Calculated properties

[HSE06+D3] GdRh2 [Fd-3m, #227]: Gd spin moment = 7.11 μB
[rVV10] GdNi [Cmcm, #63]: Gd spin moment = 6.97 μB, Ni spin moment = 0.04 μB; vs experiment: ordered moment = 0.12 μB (for Ni, roughly, spin and orbital parts together, opposite to the Gd moments, at 25 K, by x-ray magnetic circular dichroism, on a polycrystal)
[revPBE+D3] Ca4GdO(BO3)3 [Cm, #8]: Gd spin moment = 6.78 μB
[optB88-vdW] GdIr2 [Fd-3m]: Gd spin moment = 6.97 μB
[r2SCAN+rVV10] hcp Gd: Gd spin moment = 7.58 μB; vs experiment: ordered moment = 6.44 μB (single crystal, for Gd, local 4f moment by spin density integration, below saturation at unstated measurement temperature, excludes conduction electron polarization, polarized neutron diffraction)
[RPBE] GdScS3 [Pnma, #62]: Gd spin moment = 6.90 μB
[DFT-r2SCAN] CsGdHgSe3 [Cmcm, #63]: Gd spin moment = 6.99 μB
[DFT-PBEsol] GdRu2 [P63/mmc, #194]: Gd spin moment = 6.97 μB, Ru spin moment = 0.14 μB
[r2SCAN0] BaGd2ZnO5 [Pnma]: Gd spin moment = 6.91 μB
[PBE0] GdPdBi [F-43m, #216]: Gd spin moment = 7.07 μB
[rev-vdW-DF2] Gd3Ga5O12 garnet: Gd spin moment = 6.83 μB
[BEEF-vdW] GdPd3 [Pm-3m, #221]: Gd spin moment = 6.95 μB
[vdW-DF2] GdPd [Cmcm, #63]: Gd spin moment = 6.92 μB
[optB86b-vdW] CsGdZnTe3 [Cmcm, #63]: Gd spin moment = 6.89 μB